First-principles data

GaAlNP (Pmm2), +1% biaxial strain in the (001) plane
functional: DFT-PBEsol
volume: 15 Å3/atom

monoclinic MgZnO2 (C2/m, no. 12), -3.6% uniaxial strain along [100], other dimensions held
functional: PBE+D3
calculated min. direct gap: 2.585 eV
measured: MgZnO2 (alloy, P63mc): band gap 4.5 eV (film)

tetragonal Sr2ZrSnO6 (P4/mcc, no. 124)
functional: MACE-MPA-0 (machine-learned potential)
highest phonon frequency at q = 0 for the cell used in the calculation: 748.8 cm⁻¹
energy per atom referenced to the I4/m atomic arrangement: 17.83 meV per atom

cubic NiPdRh4S8 (F-43m, no. 216)
functional: MACE-MPA-0 (machine-learned potential)
isotropic shear modulus μ (Hill approximation): 22.05 GPa
VRH-averaged elastic modulus E: 61.50 GPa
elastic constant C11: 130.3 GPa
elastic constant C12: 81.13 GPa
elastic constant C44: 20.50 GPa

FeS, sheet
functional: DFT-PBEsol
cell parameter a: 3.554 Å
mean nearest-neighbour (NN) spacing: 2.156 Å
vertical height h between the lowest and highest atoms: 2.442 Å
smallest first-neighbour distance of sulfur: 2.156 Å
first-shell S bond distance (max.): 2.156 Å

MoP2 (C2/m), +3% biaxial strain in the (001) plane
functional: DFT-PBE
first-shell P bond distance (max.): 2.808 Å
out-of-plane strain ε⊥ for the (001) orientation: -1.885 %

orthorhombic Si3GeO8 (Pmmm, no. 47)
functional: GLLB-SC
electron effective mass m*: 0.48 m₀

TlFeO3 (R-3c), no spin
functional: LAK
remark: doubtful: it includes the strain energy of another functional's geometry
energy relative to the ferromagnetically initialized state: 1417 meV per Fe atom